PbCl4 (C2/c): calculated and measured properties

Volume
- calculated, rVV10: 29.14 Å³/atom
- calculated, MACE-MPA-0+D3(BJ) (machine-learned potential): 30.32 Å³/atom
- calculated, PBEsol+D3(BJ): 26.89 Å³/atom
- calculated, r²SCAN+rVV10: 29.48 Å³/atom
- calculated, r²SCAN+D3(BJ): 30.38 Å³/atom
- calculated, HSE06+D3(BJ): 30.22 Å³/atom
- calculated, LDA+SOC: 26.67 Å³/atom
- lab: 30.40 Å³/atom (150 K, diffraction)